Calculated properties

orthorhombic NiLi2O2, neutral lithium vacancy, 45-atom supercell, referenced to the pure elements; r²SCAN; ΔE_f 2.8 eV
BiLiCl2Br2 [Cmmm], ultrathin sheet, N = 2 layers; PBEsol+D3(BJ); valence band maximum below the vacuum level 6.8 eV
Re2Na2AsP [P4mm], neutral rhenium on the sodium site (next to 4 As, 4 Na, 1 P and 4 Re), 24-atom supercell at +3% (001) epitaxial strain; PBE; average outward movement of the atoms coordinating the defect site -0.045 Å; maximum change in position of a host atom 0.453 Å
Ir2MgSi [Fm-3m], neutral iridium on the magnesium site, supercell size: 32 atoms; r²SCAN; density of states within about 0.4 eV of the Fermi energy 0.371 states/eV per atom
AlGa3N4(010) [Cm], 8.0 Å thick film; WC; EA 3.9 eV
zinc-blende SiGe, neutral germanium vacancy, supercell size: 54 atoms; r²SCAN; calculated HOMO-LUMO energy gap ΔE_HL 0.000 eV
InBi, (100) film, about 12 Å thick; WC (remark: doubtful); density of states within about 0.2 eV of the Fermi energy 0.516 states/eV per atom
2H-ZnSe(10-10), 10.5 Å thick film; r²SCAN; E_surf 0.4 J/m^2 [measured: ZnSe (F-43m): surface energy 0.6 J/m² ((110) face, fracture energy, fracture experiments)]
2H-WTe2 [P63/mmc], sheet, 2 layers; LDA; EA 3.9 eV
TiHf2S3Se3 [Cm], ultrathin sheet, N = 2 layers; rev-vdW-DF2 (remark: doubtful: the gap is so narrow that the bands may be crossed or inverted); calculated band gap 0.1 eV
α-cristobalite SiO2 [P4_12_12], neutral oxygen vacancy, supercell size: 24 atoms; PBEsol; average outward movement of the atoms coordinating the defect site -0.289 Å
Co3Pd [Imm2]; PBEsol; magnetic moment per atom 1.4 μB/atom
TiSiO4 [Cmmm]; PBEsol (remark: doubtful: it includes the strain energy of another functional's geometry); heat of formation -2.9 eV atom⁻¹
Pt3Fe [Pmmm]; EAM (force field); atomic volume 14 Å³/atom [measured: Pt3Fe (Pm-3m): volume 14.42 Å³/atom (diffraction)]
NiCoFe2(001) [Cmcm], 8.2 Å thick film; PBE; average distance from each atom to its closest neighbor 2.415 Å; extent of the slab's atomic coordinates along the surface normal 6.340 Å; min. internuclear distance 2.382 Å
Au2BrCl [I41md]; PBEsol; heat of formation -0.2 eV atom⁻¹